First-principles data

compound	space group	case	experiment	theory	remark	result
Sb1 Sc1 Se2 Te1	R3m, #160	nanosheet, 3 monolayers	-	rev-vdW-DF2	-	calculated E_gap 0.00 eV
Ge1 S2 Sb2 Te2	R3m, #160	Mg on the Sb site (next to 3 S and 3 Te), site fraction 1/8	-	rev-vdW-DF2	-	substitutional energy -1.82 eV
KNaBi8O12I2	Immm	-	-	DFT-PBE	-	ΔHf -1.08 eV per atom
Ge1 N4 Si2	Imma, #74	C on the N site (next to 1 Ge and 3 Si), site fraction 1/16	-	r2SCAN+D3(BJ)	-	M_tot per cell 1 Bohr magnetons; maximum site-projected spin moment 0.333 Bohr magnetons
Se1 Te3 Zn4	R3m, #160	Bi on the Te site (site 3 of 3), site fraction 1/12	-	DFT-PBE	doubtful: the moment doesn't fit the electron count, so bands are partly filled on this k-mesh	M_tot per cell 0.558 Bohr magnetons; maximum site-projected spin moment 0.143 Bohr magnetons
In4 S1 Se1 Te2	-	nanosheet	-	MACE-MPA-0 (machine-learned potential)	-	ΔHf -0.44 eV per atom
Ga1 In1 N2	Cm, #8	(010) surface, 10.1 Å thick layer	In0.5Ga0.5N (alloy, wurtzite, P63mc): band gap = 1.75 eV (film, 295 K, optical absorption)	DFT (LDA)	-	calculated minimum vertical band gap 0.865 eV
As1 Ga2 N1	P3m1, #156	-	-	PET-MAD-S 1.6 (machine-learned potential)	-	ΔHf -0.17 eV per atom
Hf1 N3 Zr2	I4/mmm, #139	C on the N site (next to 4 Hf and 2 Zr), C doping level: 16.7%	-	DFT-r2SCAN	-	density of states within about 0.4 eV of the Fermi energy 0.278 states/eV per atom
RbBr	P4/mmm	neutral Br interstitial, under +1% of biaxial strain in the (001) plane, 32-atom cell	undoped RbBr (Fm-3m): optical gap = 6.6 eV (lowest absorption peak)	HSE06@PBE	-	calculated widest DOS gap near the Fermi level EF 2.619 eV; calculated gap between the highest occupied and lowest unoccupied levels 1.209 eV; M_tot per cell 1 Bohr magnetons; maximum site-projected spin moment 0.295 Bohr magnetons
Al1 As2 In2 Sb1	P3m1, #156	-	-	DFT-PBEsol	-	length of lattice vector a 4.330 angstrom; c lattice constant 10.56 angstrom
Al1 N4 Sc3	Cmmm, #65	neutral Al monovacancy, vs. pure elements, 32 atoms/cell	-	DFT-PBE	doubtful: it includes the strain energy of another functional's geometry	ΔEf 7.46 eV
ScInAl2O6	R3	-	-	DFT-PBEsol	-	length of lattice vector a 5.105 angstrom; c lattice constant 13.26 angstrom
Cd1 Mg1 O4 Zn2	Amm2, #38	-	-	MACE-MPA-0 (machine-learned potential)	-	shear modulus (VRH average) 26.77 GPa; VRH Young's modulus 73.51 GPa; frequency of the highest optical mode at Γ in the computed cell 548.8 1/cm; mixing energy relative to MgZnO2 and CdZnO2 in the Cmmm structure 16.45 meV atom⁻¹
Cd3 Mg3 S4 Se2	Cm, #8	neutral S monovacancy (site 4 of 4), periodic cell with 36 atoms	-	DFT-PBEsol	-	mean radial displacement of the defect's first coordination shell (positive outward) -0.141 angstrom; displacement d_max of the most displaced host atom 1.061 angstrom
Al1 Ga1 In1 N3	P2_1, #4	(100) surface, 14.7 Å thick layer	-	HSE06@PBE	-	calculated E_gap 2.62 eV